Fe2As (P4/nmm): theory against experiment

Band gap. Calculations give 0.00 eV with HSE06, 0.00 eV with PBEsol+DMFT, 0.00 eV with r²SCAN+SOC, 0.00 eV with r²SCAN+rVV10, 0.00 eV with LDA, 0.00 eV with WC, 0.00 eV with HSE03, 0.00 eV with PBEsol, 0.00 eV with LAK, 0.00 eV with r2SCAN and 0.00 eV with revPBE. Experiment gives 0 eV (metallic, no gap).

Volume. Calculations give 13.98 Å³/atom with r2SCAN, 13.07 Å³/atom with OFR2, 14.6 Å³/atom with HSE06, 12.25 Å³/atom with revTPSS, 11.73 Å³/atom with LDA, 15.27 Å³/atom with vdW-DF2, 14.57 Å³/atom with HSE03, 12.98 Å³/atom with MACE-MPA-0 (machine-learned potential), 14.76 Å³/atom with r²SCAN0, 12.81 Å³/atom with PBE, 13.74 Å³/atom with HSEsol, 14.31 Å³/atom with PBE0, 13.75 Å³/atom with RPBE and 12.09 Å³/atom with AM05. In the lab it is 13.10 Å³/atom (diffraction).

Lattice constant c. Calculations give 5.712 Å with LDA, 5.779 Å with r²SCANh, 5.695 Å with r²SCAN+D3, 5.685 Å with BLYP, 6.129 Å with PBE0, 5.745 Å with BEEF-vdW, 5.79 Å with rVV10, 5.778 Å with PBEsol, 5.815 Å with optB86b-vdW, 5.772 Å with r2SCAN, 5.816 Å with rev-vdW-DF2, 5.846 Å with PBE, 5.824 Å with optB88-vdW and 6.449 Å with HSE06. In the lab it is 5.965 Å (single crystal, X-ray diffraction of 00l peaks) and 5.98 Å (C38).